First-principles data

Crystal & Symmetry & System & Theory & Remark & Highest phonon wavenumber at q = 0 (without LO–TO splitting) [cm^-1] & expt. \\
\hline
GaPtNiCa$_2$ & Imm2 & - & HSE06 & without LO-TO splitting & 230 & - \\
Be$_2$Pb$_4$S$_3$Se$_3$ & C2/m & - & MACE-MPA-0 (machine-learned potential) & without LO-TO splitting & 531 & - \\
SnIn & P4/mmm & +1% uniaxial strain along [100] & PBEsol & doubtful: the k-mesh, or the interpolation on it, may be too coarse; without LO-TO splitting & 96 & - \\
Pd3In & Pm-3m & -0.75% biaxial strain in the (111) plane & HSE06 & without LO-TO splitting & 200 & - \\
Co2NiSi3P6 & C2 & at 4 GPa & r2SCAN & without LO-TO splitting & 547 & - \\
VGeO$_4$ & I$\bar{4}$ & -1% uniaxial strain along [001] & HISS & without LO-TO splitting & 1023 & - \\
TiCu$_3$LiTe$_4$ & P$\bar{4}$3m & +4.5% biaxial strain in the (111) plane & r2SCAN & without LO-TO splitting & 292 & - \\
Hf2AlC & R-3m & on the lattice of Hf2GaC & HSE06 & without LO-TO splitting & 614 & - \\
silicon diselenide (SiSe$_2$) & Pa$\bar{3}$ & - & PBEsol & without LO-TO splitting & 322 & SiSe2 (bulk chain structure of edge-sharing tetrahedra, Ibam): highest zone-centre phonon 515 cm⁻¹ (Raman) \\
AlIn$_2$SbAs$_2$ & P3m1 & - & r2SCAN & without LO-TO splitting & 348 & - \\
ZnPd$_2$Ba & R$\bar{3}$m & - & SevenNet-l3i5 (machine-learned potential) & without LO-TO splitting & 190 & - \\
AlGa$_3$BAs$_5$ & R3m & on the lattice of Ga3AlBP5 & r2SCAN & without LO-TO splitting & 690 & - \\
In5AlN6 & P3m1 & - & r2SCAN & without LO-TO splitting & 759 & - \\
LuSi2TaO8 & I-4m2 & - & PET-OMAD-S (machine-learned potential) & without LO-TO splitting & 1025 & - \\
In$_2$Pt$_3$Sr & P6/mmm & - & r2SCAN & without LO-TO splitting & 213 & - \\
ZnCaSrAs$_2$ & Cmc2$_1$ & +1.6% biaxial strain in the (100) plane & PET-OMAD-S (machine-learned potential) & without LO-TO splitting & 248 & - \\
BiLi$_2$K & Pmmn & - & PET-OMAD-S+D3(BJ) (machine-learned potential) & without LO-TO splitting & 391 & - \\
SnGe$_8$C & R3m & - & PBEsol & without LO-TO splitting & 608 & - \\
Pb$_5$SnTe$_6$ & P$\bar{3}$1m & - & GFN1-xTB (tight binding) & without LO-TO splitting & 168 & - \\
Ga$_2$Ru & Fddd & at 3 GPa & PBEsol & without LO-TO splitting & 301 & - \\
GaCuAu$_4$As & P4/mmm & - & PBEsol & without LO-TO splitting & 176 & - \\
CoVCrSi & F$\bar{4}$3m & - & SevenNet-0 (machine-learned potential) & without LO-TO splitting & 266 & - \\
α-lead dioxide & Pbcn & - & PET-OMAD-S+D3(BJ) (machine-learned potential) & without LO-TO splitting & 601 & PbO2 (P42/mnm): highest zone-centre phonon 653 cm⁻¹ (Raman) \\
ZnSrLiF$_6$ & P312 & +0.75% biaxial strain in the (0001) plane & MACE-MPA-0 (machine-learned potential) & without LO-TO splitting & 401 & - \\